{"compound": "Ga2AlPAs2", "space_group": "P3m1", "system": "+1.5% biaxial strain in the (11-20) plane, other dimensions held", "method": "LDA", "direction-averaged hole mass m_h (harmonic mean) [m_e]": 0.123, "ΔE vs. the undeformed cell [meV/atom]": 5.651, "average in-plane stress (tensile positive) [GPa]": 2.723}
{"compound": "MgO", "space_group": "P4/mmm", "method": "rev-vdW-DF2", "frequency of the highest optical mode at Γ in the computed cell [1/cm]": 649.9}
{"compound": "Ga5P2As2Sb", "space_group": "R3m", "method": "LAK", "direction-averaged hole mass m_h (harmonic mean) [m_e]": 0.200}
{"compound": "GeS2", "space_group": "P42/nmc, tetragonal", "system": "-4.5% biaxial strain in the (001) plane", "method": "PBE+D3(BJ)", "mean electronic dielectric constant ε_∞": 6.200, "isotropically averaged refractive index n(λ → ∞)": 2.490, "measured": "unstrained GeS2 (amorphous): refractive index = 2.2 (at 589 nm)"}
{"compound": "EuSrAsI", "space_group": "R3m, rhombohedral", "system": "+2.25% shear strain between [1-100] and [0001]", "method": "PBEsol", "average nearest-neighbour interatomic distance [Å]": 3.066, "shortest Eu–X distance (X in the first shell) [Å]": 2.955, "longest Eu–neighbour distance in the first coordination sphere [Å]": 2.970}
{"compound": "MgZnO2", "space_group": "R-3m", "system": "+1.5% biaxial strain in the (0001) plane", "method": "PBE", "volume [Å^3/atom]": 10.1}
{"compound": "NiRu", "space_group": "P4/mmm, tetragonal", "system": "on the lattice of NiFe", "method": "AM05+SOC", "magnetization M [Bohr magnetons per atom]": 0.00}
{"compound": "Si7Ge3Sn4", "space_group": "Imm2, orthorhombic", "system": "+1.5% uniaxial strain along [010]", "method": "GFN1-xTB (tight binding)", "volume [Å^3/atom]": 25.3}
{"compound": "HfTi4N5", "space_group": "I4/m", "system": "-3% biaxial strain in the (100) plane", "method": "rev-vdW-DF2", "mean density of states in a window of roughly ±0.2 eV centred on E_F [states/eV per atom]": 0.422}
{"compound": "K2PdC2", "space_group": "P-3m1", "system": "-2.25% biaxial strain in the (10-10) plane", "method": "PBEsol", "ΔE vs. the undeformed cell [meV/atom]": 12.95, "average in-plane stress (tensile positive) [GPa]": -3.547}
{"compound": "LiCu2P2", "space_group": "I4/mmm, tetragonal", "system": "+2.4% uniaxial strain along [001]", "method": "PBE", "remark": "doubtful", "mean transverse normal strain [%]": -0.884}
{"compound": "HfO2", "system": "nanosheet", "method": "HSE06", "IP [eV]": 9.01}
{"compound": "ordered BeHg1.5Zn1.5S4", "space_group": "P3m1, trigonal", "method": "PBE", "mass per unit volume [g/cm3]": 5.295, "average nearest-neighbour interatomic distance [Å]": 2.315, "lattice parameter a [Å]": 3.858, "unit-cell parameter c [Å]": 26.09, "mean bond length between the Be site and its 4 nearest neighbours [Å]": 2.254}
{"compound": "Co", "space_group": "Fm-3m, cubic", "method": "CHGNet 0.3.0 (machine-learned potential)", "volume [Å^3/atom]": 10.8, "measured": "volume = 11.17 Å³/atom (diffraction)"}
{"compound": "ordered InP0.5As0.5", "space_group": "P-4m2, tetragonal", "system": "+3% biaxial strain in the (001) plane, other dimensions held", "method": "GFN1-xTB (tight binding)", "wavenumber of the lowest-lying optical phonon at the Brillouin zone centre (negative if imaginary) [1/cm]": 50.03}
{"compound": "RuCo4Si10", "space_group": "I4/mmm, tetragonal", "method": "PET-OMat-S (machine-learned potential)", "modulus of rigidity (Hill average) [GPa]": 66.46, "Hill Young's modulus E_H [GPa]": 175.7, "single-crystal elastic constant C11 [GPa]": 244.8, "single-crystal elastic constant C12 [GPa]": 102.0, "single-crystal elastic constant C13 [GPa]": 140.3, "single-crystal elastic constant C33 [GPa]": 226.0}
{"compound": "Mn2ReCSn", "space_group": "P4/mmm, tetragonal", "system": "+1% biaxial strain in the (001) plane", "method": "PW91", "magnetization M [Bohr magnetons per atom]": 0.61}
{"compound": "Na2CuMnF7", "space_group": "Imma, orthorhombic", "method": "PBE+U", "formation energy [eV atom⁻¹]": -2.62}
{"compound": "HfZr6RuN8", "space_group": "P2/m, monoclinic", "method": "r2SCAN", "volume [Å^3/atom]": 11.7}
{"compound": "ordered Zr0.5Ti0.5S2", "space_group": "P-3m1, trigonal", "system": "+3% biaxial strain in the (0001) plane", "method": "LDA", "ΔE vs. the undeformed cell [meV/atom]": 16.90, "average in-plane stress (tensile positive) [GPa]": 4.583}
{"compound": "ordered Cd0.5Zn0.5Te", "space_group": "R3m, rhombohedral", "method": "HSE06@PBE", "theoretical E_gap [eV]": 1.54}
{"compound": "ilmenite-type ZnSiO3", "space_group": "R-3", "system": "-0.75% uniaxial strain along [1-100]", "method": "PBE", "theoretical E_gap [eV]": 3.62}
{"compound": "HfSnS4", "space_group": "Cmmm, orthorhombic", "system": "-1% biaxial strain in the (001) plane", "method": "PBE", "longest Hf–neighbour distance in the first coordination sphere [Å]": 2.558, "lattice strain perpendicular to the (001) planes [%]": 0.812}
{"compound": "pyrite-type RuSe2", "method": "PBE+rVV10L", "theoretical E_gap [eV]": 0.22, "measured": "optical gap = 1.0 eV (298 K)"}